Zr₂CoNi (space group P2₁/m), at a pressure of 12 GPa | r2SCAN | distance from Zr to its farthest first-shell neighbor: 2.736 Å | volume strain εV: -6.777 %
Au₃Sn (space group Pmmn) | r2SCAN | formation energy from the elements: 0.0 eV atom⁻¹
ordered Cs₀.₅Rb₁.₅S (space group P4̄m2) | PBEsol | εs: 7
CsZnTlF4 (space group I4mm), +3% uniaxial strain along [001], other dimensions held | PBEsol (remark: without LO-TO splitting) | highest-frequency Γ mode without LO–TO splitting: 383 cm-1
CaCdGa3 (space group I-4m2) | r2SCAN | density ρ: 5.746 g/cc | average nearest-neighbor distance: 2.705 Å | lattice constant a: 4.319 Å | lattice constant c: 11.21 Å | mean bond length between the Cd site and its 4 nearest neighbours: 2.676 Å
CaY2Au3 (space group P4/mmm) | MS-B86bl | electronic density of states near the Fermi level (within about 0.4 eV): 0.587 states/eV per atom
CsCl-type FeSi, at a pressure of 9 GPa | PBEsol | volume per atom: 10 Å3/atom
K₂CdZrO₄ (space group I4̄) | LDA | volume per atom: 18 Å3/atom
ω-Ta | EAM (force field) (remark: without LO-TO splitting) | highest-frequency Γ mode without LO–TO splitting: 144 cm-1
Ag2AlInSeS3 (space group P1) | HSE06 | ω_max(Γ) of the simulation cell: 426.2 cm-1 | mixing enthalpy with respect to C2 Ag₂In₂SeS₃ and C2 Ag₂Al₂SeS₃: 0.679 meV per atom
Hf₂MnRh (space group P4/mmm) | PBEsol | bulk modulus B: 192 GPa
BeZnSnSiP4 (space group I-4) | GLLB-SC | me*: 0.30 mₑ
PbB₂Se₄ (space group I422) | SCAN (remark: doubtful: it includes the strain energy of another functional's geometry) | formation energy from the elements: -0.3 eV atom⁻¹
BaNiO₃ (space group P6₃mc), [11̄00] axis strained uniaxially by +0.8% | PBEsol+DMFT | maximum long-time d-shell magnetic moment in the paramagnetic phase: 0.046 μB | max. d-shell μ_inst: 1.181 μB
MgZn₂SSeTe (space group P1) | rMS-RPBEl (remark: doubtful: it includes the strain energy of another functional's geometry) | formation energy from the elements: -0.7 eV atom⁻¹
ilmenite NiTiO3 (space group R-3), +3% uniaxial strain along [1-100] | r2SCAN (remark: not the ground state) | volume per atom: 10 Å3/atom [experiment: unstrained NiTiO3 (R-3): volume 10.08 Å³/atom (diffraction)]
AuI (space group P-3m1) | PBEsol+D3(BJ) | volume per atom: 28 Å3/atom [experiment: AuI (P42/ncm): volume 32.48 Å³/atom (diffraction)]
W₃Co (space group Pm3̄n) | r2SCAN+rVV10 | net magnetization: 0.6 Bohr magnetons per atom
NiSnF₆ (space group R3̄) | PBEsol | net magnetization: 0.2 Bohr magnetons per atom
Ba₂Zn₄Bi₃P (space group C222) | HSE06 | calculated band gap Eg: 0.0 eV
Cd₃HgS₃Se (space group Pm) | vdW-DF3-opt2 (remark: doubtful: the gap is so narrow that the bands may be inverted) | hole effective mass mh* harmonically averaged over directions: 0.094 mₑ
SnSbAsO6 (space group P312) | HISS | bulk modulus B: 126 GPa
Sc₆Co₂Ni₃Pt (space group I4mm) | PET-OMat-S (machine-learned potential) | transverse acoustic velocity vT in polycrystalline form: 2.493 km s⁻¹ | Debye temperature (elastic): 330.3 K
InAlGa₂TeSe₃ (space group Cm), (100)-plane biaxial strain: +1.6% | HSE06+D3(BJ) (remark: without LO-TO splitting) | highest-frequency Γ mode without LO–TO splitting: 384 cm-1